Calculated properties

formula	symmetry	system	method	V/N [Å³/atom]	measured
BN	P-6m2	+3% biaxial strain in the (0001) plane	rev-vdW-DF2	9.4	unstrained BN (F-43m): volume = 5.91 Å³/atom (diffraction)
ZnSiO₃	Ibam	+1.5% [100] uniaxial strain	DFT-PBEsol	14.0	unstrained ZnSiO3 (C2/c): volume = 11.05 Å³/atom (diffraction)
RbZn4As3	P4/mmm	+1.6% uniaxial strain along [110]	DFT-PBEsol	21.9	unstrained RbZn4As3 (P4/mmm): volume = 22.52 Å³/atom (200 K, diffraction)
MgZn₅S₆	Cm	-	PET-MAD-S 1.6+D3(BJ) (machine-learned potential)	19.8	-
Ge₂PbC₃	P3m1	-1.5% [0001] uniaxial strain	DFT (LDA)	13.4	-
SnSiO4	I-4	-	DFT-r2SCAN	17.9	-
FeNiB₂	Amm2	-	DFT (LDA)	7.6	-
TiVO₄	P4̄2₁m	-	CHGNet 0.3.0 (machine-learned potential)	10.5	-
In₂GaNSb₂	P3m1	-	DFT-PBE	27.3	-
WMoS₄	P6̄m2	biaxial ε∥ = -1%, (0001) plane	PBE+D3(BJ)	17.0	-
Pt2NiCu3	P-3m1	-	EAM (force field)	12.5	-
Li₂AgSb	Cmcm	biaxial ε∥ = +2.4%, (001) plane	DFT (LDA)	19.7	unstrained Li2AgSb (F-43m): volume = 17.83 Å³/atom (diffraction)
GaAlPSb	R3m	-	MACE-MPA-0 (machine-learned potential)	25.2	-
Zr₅TaC₄	P3m1	-	PW91	15.4	-
α-NaFeO2-type SrHfN₂	-	-	rev-vdW-DF2	14.3	-
cubic LuH₂	-	-	PET-OMAD-S (machine-learned potential)	10.2	volume = 10.62 Å³/atom (diffraction)